Formula	Symmetry	Case	Theory	Remark	Result	measured
Co1 Fe8	No. 139	-	DFT (PBEsol)	-	volume 10.9 Å^3/atom	-
Au1 Ni4 Ti1	No. 216	-	SCAN	-	D(E) averaged from about 0.2 eV below to about 0.2 eV above EF 0.615 states/eV per atom	-
Mn4Co3Pt	P4/mmm	-	DFT (PBEsol)	-	D(E) averaged from about 0.2 eV below to about 0.2 eV above EF 0.764 states/eV per atom; spin polarisation in the vicinity of the Fermi level 76.66 %; highest spin magnetic moment among all atomic sites 3.293 Bohr magnetons; local orbital moment on the most magnetic species 0.018 Bohr magnetons; polycrystalline shear modulus in the Voigt-Reuss-Hill approximation 104.5 GPa; VRH Young's modulus 269.2 GPa	-
Cd3 Mg1 S2 Se2	No. 160	-	SCAN+rVV10	-	heat of formation -0.93 eV/atom	-
Mg2Cd4Se2S3Te	Cm	+3.6% shear strain between [100] and [010]	GLLB-SC	-	calculated smallest valence-to-conduction band gap at the same k-point 1.907 eV	-
MgYPd5AsP	P4mm	-	HSE06 hybrid DFT	doubtful: it includes the strain energy of another functional's geometry	heat of formation -0.99 eV/atom	-
wolframite-type gallium tantalate	No. 13	biaxially strained by +3% in the (001) plane	r2SCAN meta-GGA	-	average electron effective mass 0.93 m_0	-
TiCu4	I4/m	+1.5% biaxial strain in the (001) plane	mBEEF	-	calculated VBM–CBM gap 0.00 eV	-
YAgTe2	C2/m	-	PET-OMAD-S (machine-learned potential)	-	volume 29.3 Å^3/atom	-
Co4 Pd3	No. 139	-	EAM (force field)	-	polycrystalline shear modulus in the Voigt-Reuss-Hill approximation 59.23 GPa; VRH Young's modulus 160.7 GPa; C11 284.7 GPa; C12 117.7 GPa; C13 167.2 GPa; C33 207.1 GPa	-
Al1 B6 P1 Sb6	No. 44	-	SevenNet-0 (machine-learned potential)	-	bulk modulus 106 GPa	-
As2 C3 Ta5	No. 166	-	WC	-	D(E) averaged from about 0.2 eV below to about 0.2 eV above EF 0.406 states/eV per atom	-
V9Nb2	C2/m	-	PET-OMAD-S (machine-learned potential)	-	lowest zone-centre optic mode frequency (negative when imaginary) 93.31 cm-1	-
Cd1 Co1 Ni2	No. 123	-	MS-B86bl	-	magnetization M 0.72 μB per atom	-
zinc-blende HgSe	F-43m	-	DFT (PBEsol)	-	density ρ 8.000 g/cc; ⟨dNN⟩ 2.661 Å; a-axis length 6.146 Å; average of the 4 shortest interatomic distances from the Hg site 2.661 Å	density = 8.24 g/cm³ (tiemannite, calculated from X-ray cell), a = 6.082 Å (298 K)
FePd3Ni12	P4/mmm	-	DFT (PBEsol)	-	calculated VBM–CBM gap 0.00 eV	-
Co2 N1 Ni1 Pt1	No. 123	at p = 10 GPa	r2SCAN meta-GGA	-	magnetization M 0.87 μB per atom	-
Au1 In1 Sb4 Sn4	No. 3	-1.5% uniaxial strain parallel to [001]	DFT (PBEsol)	-	a-axis length 6.614 Å; lattice constant b 6.564 Å; lattice parameter c 6.538 Å; density ρ 8.036 g/cc; ⟨dNN⟩ 2.914 Å; distance from antimony to the closest atom in its first coordination shell 2.905 Å	-
CdZrN2	P3m1	-	PET-MAD-S 1.6 (machine-learned potential)	without LO-TO splitting	highest phonon wavenumber at q = 0 (without LO–TO splitting) 634 cm-1	-
Ca3FeRuO8	R3m	-	DFT (PBEsol)	-	D(E) averaged from about 0.4 eV below to about 0.4 eV above EF 0.566 states/eV per atom; spin polarisation in the vicinity of the Fermi level 32.95 %; highest spin magnetic moment among all atomic sites 2.613 Bohr magnetons	-
rhombohedral dysprosium oxyfluoride	-	-	HISS	-	D(E) averaged from about 0.2 eV below to about 0.2 eV above EF 1.566 states/eV per atom; spin polarisation in the vicinity of the Fermi level -100 %; highest spin magnetic moment among all atomic sites 4.932 Bohr magnetons	-
Lu2NBi	P4/nmm	-	HSE06 hybrid DFT	-	volume 22.0 Å^3/atom	-
Ga1 Mg4 Zn1	No. 123	-	SCAN+rVV10	-	D(E) averaged from about 0.2 eV below to about 0.2 eV above EF 0.360 states/eV per atom	-
rock salt sodium hydride	-	-	GW (G0W0@PBE)	-	calculated smallest valence-to-conduction band gap at the same k-point 7.031 eV	-
Cd2 S5 Se2 Zn5	No. 160	-	PET-OMat-S (machine-learned potential)	-	C44 22.31 GPa; νH 0.308; vL (polycrystal) 4.553 km/s; aggregate shear-wave velocity VS 2.396 km/s; θD^el 281.2 K	-
Cd3 S2 Te1	No. 8	+4.5% equibiaxial strain in (001), other strain components zero	HSE06 hybrid DFT	-	calculated smallest valence-to-conduction band gap at the same k-point 1.284 eV; hole effective mass (harmonic mean over directions) 0.342 m_0; energy difference ΔE with respect to the unstrained lattice 36.64 meV per atom; average in-plane normal stress (+ tensile, − compressive) 4.349 GPa	-
MoWPt4Si6	Pm	-3% biaxial strain in the (001) plane	r2SCAN meta-GGA	-	maximum distance from Mo to its first-shell neighbors 3.008 Å; perpendicular strain ε⊥ along the (001) normal 2.487 %	-
ZrMnPt2	Pmmm	+1% biaxial strain in the (001) plane, other dimensions held	r2SCAN meta-GGA	not the ground state	magnetization M 0.00 μB per atom	-
vanadium(V) oxide	No. 55	strained +1.5% in shear between [010] and [001]	DFT-LDA	-	calculated VBM–CBM gap 1.23 eV	unstrained V2O5 (orthorhombic layered (Pmmn)): optical gap = 2.38 eV (optical reflectance)
Ca5 In4 Sn1	No. 123	-	HSE06 hybrid DFT	-	volume 28.7 Å^3/atom	-
CdZn6Te7	R3m	-	N12-SX	-	calculated smallest valence-to-conduction band gap at the same k-point 1.913 eV	-
RuIrCo4	C2/m	-	SevenNet-l3i5 (machine-learned potential)	-	lowest zone-centre optic mode frequency (negative when imaginary) -101.6 cm-1	-